DFT results

Within r2SCAN, NbMnB₃ (Cmcm, No. 63) is found to have a density of 6.67 g/cm³, an energy above competing phases of 3 meV/atom, a cohesive energy of 6.29 eV/atom and a states at Fermi level of 0.27 per eV per atom.
Within r2SCAN+rVV10, Th2Al (I4/mcm) is found to have a shear modulus of 29 GPa and a Young's modulus of 76 GPa.
Within PBEsol, orthorhombic MoGe₂ is found to have a bulk modulus of 176 GPa.
Within HSE06, Ba₂MnGe₂O₇ (P-42₁m, No. 113) is found to have a net magnetic moment of 0.0 μB/atom.
Within r2SCAN, SrPdGe₃(100) surface (I4mm, No. 107) is found to have a work function of 3.8 eV.
Within r2SCAN+rVV10, Na6MgZr3Si2O8(PO4)4 (P1) is found to have a hole self-trapping energy of 1.25 eV and a depth of the self-trapped hole's level of 2.74 eV.
Within r2SCAN, Ho₃CO₂ (C2/c, No. 15) (remark: 4f moments left out) is found to have a net magnetic moment of 0.0 μB/atom.
ZnAlAsSe (Pmm2, No. 25) was studied in r2SCAN, where its formation energy equals -0.7 eV/atom.
Within r2SCAN, Cu₂Ga₂TeSe₃ (C2, No. 5) is found to have an electronic permittivity by r2SCAN of 10.25.
As measured, Pb (Fm-3m) has a volume of 30.32 Å³/atom (diffraction). Within PBEsol, fcc Pb is found to have a volume of 30 Å³/atom.
Within r2SCAN+rVV10, Hf₄ON (P2/m, No. 10) is found to have a net magnetic moment of 0.0 μB/atom.
Within r2SCAN, Ti₃Ga₄(11-3) surface (P2/m, No. 10) (remark: on (11−3), next to Ti) is found to have a barrier to splitting gaseous CH4 in r2SCAN of 0.627 eV, a barrier to splitting adsorbed CH4 in r2SCAN of 0.73 eV and a transition-state energy for splitting CH4 in r2SCAN of 0.63 eV.
The (11-24) surface of VCrB4 (P6/mmm) was studied in r2SCAN, where its work function equals 4.9 eV.
ordered Hf₀.₇₅Zr₀.₂₅N(100) surface (Pm-3m, No. 221) was studied in the study of adsorption in HSE06 (starting from r2SCAN's structures) (remark: on one of two sides that nearly tie), where its adsorption energy of H by HSE06 equals -0.58 eV.
LiNbO3-type ZnSnO3 (R3c) was studied in derived from a search for surface states (r2SCAN), where its share of the crystal's semilocal gap that the face keeps equals 71 %.
Within r2SCAN, the (100) surface of HoAuPb (F-43m) (another cut) is found to have a surface energy of 1.3 J/m2.